Computed values

Crystal	Space group	System	Functional	Remark	Result	experimental value
Co2 Cu1 Ni1	No. 139	(100) surface, 3.4 Å film	PBEsol	-	density of states within about 0.2 eV of the Fermi level 1.154 states/eV per atom; spin polarisation near the Fermi level -72.37 %; largest spin moment on one atom 1.815 μB	-
VBGe2	P3m1	-	PBEsol	without LO-TO splitting	highest zone-center phonon frequency 481 cm-1	-
As1 In3 N1 P1	No. 156	neutral P vacancy, 24-atom cell, from the pure elements	LDA	-	formation energy 1.68 eV	-
Hf2 S1	No. 194	(10-10) surface, 11.7 Å film	vdW-DF-cx	-	work function 3.52 eV	-
Ge1 Na1 O5 Ta1	No. 15	-	PBEsol	-	mean distance from Na to its 7 nearest neighbours 2.542 Å	-
Co1 Ni1 Si2	No. 4	(001) surface, 8.8 Å film	PW91	doubtful: it includes the strain energy of another functional's geometry	surface energy 1.28 J/m2	-
Ag2 Na2 Se1 Te1	No. 99	Br incorporated on the Se sublattice, 1 in 4	LDA	-	theoretical gap between filled and empty levels 0.000 eV	-
In4 P3 Sb1	No. 215	Ge incorporated on the Sb sublattice, 1 in 4	MACE-MPA-0 (machine-learned potential)	-	substitution energy 0.19 eV	-
As3 Ga4 Sb1	No. 215	neutral Ga on the As site, 32-atom cell	PBE	doubtful: the moment doesn't fit the electron count, so bands are partly filled on this k-mesh	net spin moment of the cell 0.597 μB; largest spin moment on one atom 0.069 μB	-
CdH2O2	P-3m1	-	HSE06@PBE	-	theoretical smallest direct gap 3.737 eV	-
Br2 Pb1	No. 186	-	HSE06@PBE	-	theoretical band gap 3.33 eV	Br2 Pb1 (Pnma): band gap = 4.23 eV (from exciton spectrum)
wurtzite MgTe	-	-	r2SCAN	doubtful: it includes the strain energy of another functional's geometry	formation energy -1.06 eV/atom	formation enthalpy = -1.08 eV/atom (powder, tabulated experimental enthalpy)
As1 In1 Ni6	No. 123	-	LDA	-	density of states within about 0.4 eV of the Fermi level 0.696 states/eV per atom	-
wolframite-type ScNbO4	-	(001) surface, 5.1 Å film	HSE06	-	ionization energy 7.84 eV	-
Mg2 O4 Pb1 Sn1	No. 107	-	PBE+D3(BJ)	-	mean electronic relative permittivity 5.169; long-wavelength refractive index (mean over directions) 2.274	-
Ge4 Si1 Sn3	No. 215	-	PBEsol	-	density of states within about 0.4 eV of the Fermi level 0.077 states/eV per atom; energy of mixing from SiGe and SnGe in the F-43m structure 30.19 meV/atom	-
As1 Mn1 Pt1	No. 216	(110) surface, 4.2 Å film	PBE	-	density of states within about 0.2 eV of the Fermi level 0.692 states/eV per atom; spin polarisation near the Fermi level 34.93 %; largest spin moment on one atom 3.941 μB	-
MoSiC2	P-4m2	neutral C-on-Si antisite, under +1% of biaxial strain in the (001) plane (on the ordered crystal's own axes), 32-atom cell, from the pure elements	PET-MAD-S 1.6 (machine-learned potential)	-	formation energy 3.55 eV	-
SnSi5Ge6	P3m1	-	r2SCAN	-	lattice constant a 3.976 Å; lattice constant c 19.74 Å	-
C1 N1 V1 W1	No. 160	(11-20) surface, 4.6 Å film	PBEsol	-	density of states within about 0.2 eV of the Fermi level 0.564 states/eV per atom	-
Cl1 Rb1	No. 221	(110) surface, 13.7 Å film	PBEsol	-	surface energy 0.19 J/m2	-
NaLi2Rh3O6	C2/m	-	r2SCAN	doubtful	hole mass (harmonic mean over directions) 3.259 m_e	-
rock-salt SnTe	Fm-3m	(001) surface, 19.2 Å film	PBE	-	electron affinity 3.73 eV	SnTe (Fm-3m): electron affinity = 4.2 eV (8e+20 carriers per cm³, from Al-Al2O3-SnTe junction, tunnelling)
Co2 Ge1 Si1	No. 4	-	SevenNet-l3i5+D3(BJ) (machine-learned potential)	-	highest zone-centre vibration of the computed cell 406.0 cm⁻¹; energy of mixing from CoSi and CoGe in the P213 structure 12.90 meV/atom	-
O4 Sc1 Ta1	No. 65	(100) surface, 13.4 Å film	PBE	-	surface energy 1.57 J/m2	-
Pb2 S1 Te1	No. 166	-	r2SCAN	-	lattice constant a 4.422 Å; lattice constant c 21.61 Å	-
K3TaO8	I-42m	neutral K vacancy (4-fold site), 24-atom cell, from the pure elements	LDA	doubtful: it includes the strain energy of another functional's geometry	formation energy 4.43 eV	-
MgZrN2	R-3m	(11-20) surface, 4.8 Å film	PBE	-	surface energy 2.75 J/m2	-
Nb1 S6 Sn1 V1	No. 8	2D slab, 1 layer	PBE	doubtful: it includes the strain energy of another functional's geometry	formation energy -0.67 eV/atom	-
Ca1 Si1 Sr1	No. 62	(001) surface, 9.0 Å film	PBEsol	-	electron affinity 2.23 eV	-
β-SbO2	C2/c	(001) surface, 9.1 Å film	r2SCAN	-	mean distance to the nearest neighbour 2.000 Å; distance between the film's outermost nuclei 8.208 Å; shortest distance between two atoms 1.947 Å	-
Ge3 Si5 Sn2	No. 44	-	PET-MAD-S 1.6 (machine-learned potential)	-	bulk modulus 69 GPa	-